Simulation summary

KLiBi2O6 [R3], on the lattice of KLiNb2O6 / HSE06@PBE / calculated smallest direct gap: 1.364 eV
InNPSc [P3m1, no. 156], biaxial ε_∥ = +2.25%, (0001) plane / HSE06 / calculated smallest direct gap: 2.022 eV
ordered MoS₁.₅Se₀.₅ [P3m1, no. 156], ε = +3% along [11̄00], all other strain components zero / rev-vdW-DF2 / calculated smallest direct gap: 1.076 eV
ordered ZnS₀.₇₅Te₀.₂₅ [Cm, no. 8] / PBEsol / calculated smallest direct gap: 0.832 eV
ordered Mg₀.₅Zn₀.₅O [R3̄m, no. 166] / rSCAN / calculated smallest direct gap: 3.414 eV [measured: Mg0.5Zn0.5O (alloy, P63mc): band gap = 4.5 eV (film)]
Al₂BGaN₄ [Pmm2, no. 25] / r2SCAN / calculated smallest direct gap: 2.634 eV
SiGe [Pm], -0.8% uniaxial strain along [010] / HSE06@PBE / calculated smallest direct gap: 0.867 eV
CsHgAs3O6 [R3], +1% biaxial strain in the (0001) plane / HSE06@PBE / calculated smallest direct gap: 2.975 eV